DFT results

At the r²SCAN level, ScPr3O6 (No. 148) shows a BTE-calculated LTC along the a axis at 300 K using r2SCAN of 7.79 W/(m·K), a r2SCAN lattice thermal conductivity κL in the b direction at 300 K from the phonon Boltzmann equation of 7.79 W/(m·K), a κL along c at 300 K (r2SCAN-BTE) of 6.79 W/(m·K), a cutoff MFP giving half of the total lattice thermal conductivity at 300 K by the BTE with the r2SCAN meta-GGA of 91.8 nm, a lattice contribution to the thermal conductivity at 300 K (directional average, single isotope per element, r2SCAN + BTE) of 7.45 W/(m·K) and a Γ_4ph/Γ_total of heat-carrying phonons at 300 K (r2SCAN, BTE) of 2.6 %. According to r²SCAN, Cd4OF6 (No. 137) has a BTE-calculated LTC along the a axis at 300 K using r2SCAN of 3.23 W/(m·K), a r2SCAN lattice thermal conductivity κL in the b direction at 300 K from the phonon Boltzmann equation of 3.23 W/(m·K), a κL along c at 300 K (r2SCAN-BTE) of 3.13 W/(m·K), a cutoff MFP giving half of the total lattice thermal conductivity at 300 K by the BTE with the r2SCAN meta-GGA of 30.6 nm, a lattice contribution to the thermal conductivity at 300 K (directional average, single isotope per element, r2SCAN + BTE) of 3.22 W/(m·K) and a Γ_4ph/Γ_total of heat-carrying phonons at 300 K (r2SCAN, BTE) of 10.1 %. At the r²SCAN level, alumotantite (aluminum tantalate) shows a BTE-calculated LTC along the a axis at 300 K using r2SCAN of 14.09 W/(m·K), a r2SCAN lattice thermal conductivity κL in the b direction at 300 K from the phonon Boltzmann equation of 6.89 W/(m·K), a κL along c at 300 K (r2SCAN-BTE) of 12.61 W/(m·K), a cutoff MFP giving half of the total lattice thermal conductivity at 300 K by the BTE with the r2SCAN meta-GGA of 48.0 nm, a lattice contribution to the thermal conductivity at 300 K (directional average, single isotope per element, r2SCAN + BTE) of 11.24 W/(m·K) and a Γ_4ph/Γ_total of heat-carrying phonons at 300 K (r2SCAN, BTE) of 4.6 %. In experiments on AlTaO4 (C2/m), the thermal conductivity is 3.9 W/(m K) (polycrystal, 94.5% dense, 298 K, laser flash with DSC heat capacity). At the r2SCAN+rVV10 level, MgZnTeSe (R3m) shows a BTE-calculated LTC along the a axis at 300 K using r2SCAN of 14.95 W/(m·K), a r2SCAN lattice thermal conductivity κL in the b direction at 300 K from the phonon Boltzmann equation of 14.95 W/(m·K), a κL along c at 300 K (r2SCAN-BTE) of 11.13 W/(m·K), a cutoff MFP giving half of the total lattice thermal conductivity at 300 K by the BTE with the r2SCAN meta-GGA of 115.7 nm, a lattice contribution to the thermal conductivity at 300 K (directional average, single isotope per element, r2SCAN + BTE) of 14.31 W/(m·K) and a Γ_4ph/Γ_total of heat-carrying phonons at 300 K (r2SCAN, BTE) of 16.4 %. According to r2SCAN+rVV10, ordered Mg0.5Cd0.5Te0.5S0.5 (No. 156) has a BTE-calculated LTC along the a axis at 300 K using r2SCAN of 7.94 W/(m·K), a r2SCAN lattice thermal conductivity κL in the b direction at 300 K from the phonon Boltzmann equation of 7.94 W/(m·K), a κL along c at 300 K (r2SCAN-BTE) of 4.95 W/(m·K), a cutoff MFP giving half of the total lattice thermal conductivity at 300 K by the BTE with the r2SCAN meta-GGA of 24.7 nm, a lattice contribution to the thermal conductivity at 300 K (directional average, single isotope per element, r2SCAN + BTE) of 7.12 W/(m·K) and a Γ_4ph/Γ_total of heat-carrying phonons at 300 K (r2SCAN, BTE) of 25.1 %. According to r2SCAN+rVV10, Al2Mg2S5 (No. 164) has a BTE-calculated LTC along the a axis at 300 K using r2SCAN of 15.39 W/(m·K), a r2SCAN lattice thermal conductivity κL in the b direction at 300 K from the phonon Boltzmann equation of 15.39 W/(m·K), a κL along c at 300 K (r2SCAN-BTE) of 1.46 W/(m·K), a cutoff MFP giving half of the total lattice thermal conductivity at 300 K by the BTE with the r2SCAN meta-GGA of 29.8 nm, a lattice contribution to the thermal conductivity at 300 K (directional average, single isotope per element, r2SCAN + BTE) of 10.89 W/(m·K) and a Γ_4ph/Γ_total of heat-carrying phonons at 300 K (r2SCAN, BTE) of 6.2 %. According to r²SCAN, BeSnAsP (Cc) has a BTE-calculated LTC along the a axis at 300 K using r2SCAN of 27.39 W/(m·K), a r2SCAN lattice thermal conductivity κL in the b direction at 300 K from the phonon Boltzmann equation of 28.19 W/(m·K), a κL along c at 300 K (r2SCAN-BTE) of 26.74 W/(m·K), a cutoff MFP giving half of the total lattice thermal conductivity at 300 K by the BTE with the r2SCAN meta-GGA of 462.0 nm, a lattice contribution to the thermal conductivity at 300 K (directional average, single isotope per element, r2SCAN + BTE) of 29.83 W/(m·K) and a Γ_4ph/Γ_total of heat-carrying phonons at 300 K (r2SCAN, BTE) of 5.8 %. At the r²SCAN level, Y3GaS2 (Immm) (remark: without scattering by electrons; metallic, and in good metals electrons carry most of the heat; the lattice part leaves out scattering by electrons, so may be too high) shows a BTE-calculated LTC along the a axis at 300 K using r2SCAN of 12.25 W/(m·K), a r2SCAN lattice thermal conductivity κL in the b direction at 300 K from the phonon Boltzmann equation of 18.44 W/(m·K), a κL along c at 300 K (r2SCAN-BTE) of 10.60 W/(m·K), a lattice contribution to the thermal conductivity at 300 K (directional average, single isotope per element, r2SCAN + BTE) of 13.94 W/(m·K) and a max. principal κL (300 K, BTE, r2SCAN) of 18.44 W/(m·K). At the r²SCAN level, SnSrTeO6 (No. 149) shows a BTE-calculated LTC along the a axis at 300 K using r2SCAN of 9.95 W/(m·K), a r2SCAN lattice thermal conductivity κL in the b direction at 300 K from the phonon Boltzmann equation of 9.95 W/(m·K), a κL along c at 300 K (r2SCAN-BTE) of 4.36 W/(m·K), a cutoff MFP giving half of the total lattice thermal conductivity at 300 K by the BTE with the r2SCAN meta-GGA of 36.5 nm, a lattice contribution to the thermal conductivity at 300 K (directional average, single isotope per element, r2SCAN + BTE) of 8.21 W/(m·K) and a Γ_4ph/Γ_total of heat-carrying phonons at 300 K (r2SCAN, BTE) of 5.1 %. According to r²SCAN, Zn4SeS3 (P-43m) has a BTE-calculated LTC along the a axis at 300 K using r2SCAN of 21.05 W/(m·K), a r2SCAN lattice thermal conductivity κL in the b direction at 300 K from the phonon Boltzmann equation of 21.05 W/(m·K), a κL along c at 300 K (r2SCAN-BTE) of 21.05 W/(m·K), a cutoff MFP giving half of the total lattice thermal conductivity at 300 K by the BTE with the r2SCAN meta-GGA of 323.2 nm, a lattice contribution to the thermal conductivity at 300 K (directional average, single isotope per element, r2SCAN + BTE) of 22.33 W/(m·K) and a Γ_4ph/Γ_total of heat-carrying phonons at 300 K (r2SCAN, BTE) of 15.0 %. At the r²SCAN level, baddeleyite-type hafnium oxide shows a BTE-calculated LTC along the a axis at 300 K using r2SCAN of 12.27 W/(m·K), a r2SCAN lattice thermal conductivity κL in the b direction at 300 K from the phonon Boltzmann equation of 13.83 W/(m·K), a κL along c at 300 K (r2SCAN-BTE) of 10.59 W/(m·K), a cutoff MFP giving half of the total lattice thermal conductivity at 300 K by the BTE with the r2SCAN meta-GGA of 38.3 nm, a lattice contribution to the thermal conductivity at 300 K (directional average, single isotope per element, r2SCAN + BTE) of 12.38 W/(m·K) and a Γ_4ph/Γ_total of heat-carrying phonons at 300 K (r2SCAN, BTE) of 3.0 %. Experiment gives HfO2 (P21/c) a thermal conductivity of 1.14 W/(m K) (monoclinic). At the r2SCAN+rVV10 level, CdAsP (No. 24) shows a BTE-calculated LTC along the a axis at 300 K using r2SCAN of 6.13 W/(m·K), a r2SCAN lattice thermal conductivity κL in the b direction at 300 K from the phonon Boltzmann equation of 3.47 W/(m·K), a κL along c at 300 K (r2SCAN-BTE) of 4.19 W/(m·K), a cutoff MFP giving half of the total lattice thermal conductivity at 300 K by the BTE with the r2SCAN meta-GGA of 82.8 nm, a lattice contribution to the thermal conductivity at 300 K (directional average, single isotope per element, r2SCAN + BTE) of 4.64 W/(m·K) and a Γ_4ph/Γ_total of heat-carrying phonons at 300 K (r2SCAN, BTE) of 9.0 %. At the r²SCAN level, PdCd6O8 (No. 225) shows a BTE-calculated LTC along the a axis at 300 K using r2SCAN of 5.64 W/(m·K), a r2SCAN lattice thermal conductivity κL in the b direction at 300 K from the phonon Boltzmann equation of 5.64 W/(m·K), a κL along c at 300 K (r2SCAN-BTE) of 5.64 W/(m·K), a cutoff MFP giving half of the total lattice thermal conductivity at 300 K by the BTE with the r2SCAN meta-GGA of 82.1 nm, a lattice contribution to the thermal conductivity at 300 K (directional average, single isotope per element, r2SCAN + BTE) of 5.69 W/(m·K) and a Γ_4ph/Γ_total of heat-carrying phonons at 300 K (r2SCAN, BTE) of 9.0 %. According to r2SCAN+rVV10, lutetium oxybromide (LuOBr) (No. 129) has a BTE-calculated LTC along the a axis at 300 K using r2SCAN of 7.78 W/(m·K), a r2SCAN lattice thermal conductivity κL in the b direction at 300 K from the phonon Boltzmann equation of 7.78 W/(m·K), a κL along c at 300 K (r2SCAN-BTE) of 0.74 W/(m·K), a cutoff MFP giving half of the total lattice thermal conductivity at 300 K by the BTE with the r2SCAN meta-GGA of 8.6 nm, a lattice contribution to the thermal conductivity at 300 K (directional average, single isotope per element, r2SCAN + BTE) of 5.46 W/(m·K) and a four-phonon contribution to the total scattering rate of heat-carrying phonons at 300 K (dispersion-corrected r2SCAN) of 13.5 %. At the r²SCAN level, MgHgTe2 (R3m) shows a BTE-calculated LTC along the a axis at 300 K using r2SCAN of 2.04 W/(m·K), a r2SCAN lattice thermal conductivity κL in the b direction at 300 K from the phonon Boltzmann equation of 2.04 W/(m·K), a κL along c at 300 K (r2SCAN-BTE) of 1.31 W/(m·K), a cutoff MFP giving half of the total lattice thermal conductivity at 300 K by the BTE with the r2SCAN meta-GGA of 23.5 nm, a lattice contribution to the thermal conductivity at 300 K (directional average, single isotope per element, r2SCAN + BTE) of 1.81 W/(m·K) and a Γ_4ph/Γ_total of heat-carrying phonons at 300 K (r2SCAN, BTE) of 31.5 %. At the r2SCAN+rVV10 level, tin sesquiselenide (Sn2Se3) (No. 62) shows a BTE-calculated LTC along the a axis at 300 K using r2SCAN of 0.66 W/(m·K), a r2SCAN lattice thermal conductivity κL in the b direction at 300 K from the phonon Boltzmann equation of 2.93 W/(m·K), a κL along c at 300 K (r2SCAN-BTE) of 0.52 W/(m·K), a cutoff MFP giving half of the total lattice thermal conductivity at 300 K by the BTE with the r2SCAN meta-GGA of 10.4 nm, a lattice contribution to the thermal conductivity at 300 K (directional average, single isotope per element, r2SCAN + BTE) of 1.39 W/(m·K) and a Γ_4ph/Γ_total of heat-carrying phonons at 300 K (r2SCAN, BTE) of 13.3 %. According to r²SCAN, CuLaBaS3 (No. 62) has a BTE-calculated LTC along the a axis at 300 K using r2SCAN of 1.77 W/(m·K), a r2SCAN lattice thermal conductivity κL in the b direction at 300 K from the phonon Boltzmann equation of 2.23 W/(m·K), a κL along c at 300 K (r2SCAN-BTE) of 1.68 W/(m·K), a cutoff MFP giving half of the total lattice thermal conductivity at 300 K by the BTE with the r2SCAN meta-GGA of 25.9 nm, a lattice contribution to the thermal conductivity at 300 K (directional average, single isotope per element, r2SCAN + BTE) of 1.90 W/(m·K) and a Γ_4ph/Γ_total of heat-carrying phonons at 300 K (r2SCAN, BTE) of 6.2 %. According to r²SCAN, Nd2MgTiO6 (P21/c) has a BTE-calculated LTC along the a axis at 300 K using r2SCAN of 5.92 W/(m·K), a r2SCAN lattice thermal conductivity κL in the b direction at 300 K from the phonon Boltzmann equation of 4.76 W/(m·K), a κL along c at 300 K (r2SCAN-BTE) of 6.20 W/(m·K), a cutoff MFP giving half of the total lattice thermal conductivity at 300 K by the BTE with the r2SCAN meta-GGA of 81.7 nm, a lattice contribution to the thermal conductivity at 300 K (directional average, single isotope per element, r2SCAN + BTE) of 5.70 W/(m·K) and a Γ_4ph/Γ_total of heat-carrying phonons at 300 K (r2SCAN, BTE) of 5.4 %. According to r²SCAN, copper aluminum ditelluride (CuAlTe2) (No. 122) has a BTE-calculated LTC along the a axis at 300 K using r2SCAN of 9.80 W/(m·K), a r2SCAN lattice thermal conductivity κL in the b direction at 300 K from the phonon Boltzmann equation of 9.80 W/(m·K), a κL along c at 300 K (r2SCAN-BTE) of 9.70 W/(m·K), a cutoff MFP giving half of the total lattice thermal conductivity at 300 K by the BTE with the r2SCAN meta-GGA of 149.8 nm, a lattice contribution to the thermal conductivity at 300 K (directional average, single isotope per element, r2SCAN + BTE) of 10.00 W/(m·K) and a Γ_4ph/Γ_total of heat-carrying phonons at 300 K (r2SCAN, BTE) of 16.3 %. When it is measured, the thermal conductivity is 0.032 W/(cm K) (chalcopyrite). According to r2SCAN+rVV10, ordered Sn0.2Ge0.8Te0.8Se0.2 (No. 160) has a BTE-calculated LTC along the a axis at 300 K using r2SCAN of 2.94 W/(m·K), a r2SCAN lattice thermal conductivity κL in the b direction at 300 K from the phonon Boltzmann equation of 2.94 W/(m·K), a κL along c at 300 K (r2SCAN-BTE) of 1.51 W/(m·K), a cutoff MFP giving half of the total lattice thermal conductivity at 300 K by the BTE with the r2SCAN meta-GGA of 10.2 nm, a lattice contribution to the thermal conductivity at 300 K (directional average, single isotope per element, r2SCAN + BTE) of 2.51 W/(m·K) and a Γ_4ph/Γ_total of heat-carrying phonons at 300 K (r2SCAN, BTE) of 14.2 %. According to r²SCAN, copper zinc silicon selenide (Cu2ZnSiSe4) (No. 121) has a BTE-calculated LTC along the a axis at 300 K using r2SCAN of 5.85 W/(m·K), a r2SCAN lattice thermal conductivity κL in the b direction at 300 K from the phonon Boltzmann equation of 5.85 W/(m·K), a κL along c at 300 K (r2SCAN-BTE) of 5.26 W/(m·K), a cutoff MFP giving half of the total lattice thermal conductivity at 300 K by the BTE with the r2SCAN meta-GGA of 181.8 nm, a lattice contribution to the thermal conductivity at 300 K (directional average, single isotope per element, r2SCAN + BTE) of 5.71 W/(m·K) and a Γ_4ph/Γ_total of heat-carrying phonons at 300 K (r2SCAN, BTE) of 14.0 %. According to r²SCAN, zinc aluminum selenide (ZnAl2Se4) (No. 82) has a BTE-calculated LTC along the a axis at 300 K using r2SCAN of 8.73 W/(m·K), a r2SCAN lattice thermal conductivity κL in the b direction at 300 K from the phonon Boltzmann equation of 8.73 W/(m·K), a κL along c at 300 K (r2SCAN-BTE) of 10.68 W/(m·K), a cutoff MFP giving half of the total lattice thermal conductivity at 300 K by the BTE with the r2SCAN meta-GGA of 123.1 nm, a lattice contribution to the thermal conductivity at 300 K (directional average, single isotope per element, r2SCAN + BTE) of 9.73 W/(m·K) and a Γ_4ph/Γ_total of heat-carrying phonons at 300 K (r2SCAN, BTE) of 7.0 %. According to r²SCAN, ZrSr4N4 (No. 2) has a BTE-calculated LTC along the a axis at 300 K using r2SCAN of 2.93 W/(m·K), a r2SCAN lattice thermal conductivity κL in the b direction at 300 K from the phonon Boltzmann equation of 3.00 W/(m·K), a κL along c at 300 K (r2SCAN-BTE) of 2.92 W/(m·K), a cutoff MFP giving half of the total lattice thermal conductivity at 300 K by the BTE with the r2SCAN meta-GGA of 34.4 nm, a lattice contribution to the thermal conductivity at 300 K (directional average, single isotope per element, r2SCAN + BTE) of 2.99 W/(m·K) and a Γ_4ph/Γ_total of heat-carrying phonons at 300 K (r2SCAN, BTE) of 8.1 %. According to r²SCAN, α-Ga4GeO8 has a BTE-calculated LTC along the a axis at 300 K using r2SCAN of 9.38 W/(m·K), a r2SCAN lattice thermal conductivity κL in the b direction at 300 K from the phonon Boltzmann equation of 22.60 W/(m·K), a κL along c at 300 K (r2SCAN-BTE) of 12.32 W/(m·K), a cutoff MFP giving half of the total lattice thermal conductivity at 300 K by the BTE with the r2SCAN meta-GGA of 55.8 nm, a lattice contribution to the thermal conductivity at 300 K (directional average, single isotope per element, r2SCAN + BTE) of 15.24 W/(m·K) and a Γ_4ph/Γ_total of heat-carrying phonons at 300 K (r2SCAN, BTE) of 4.2 %.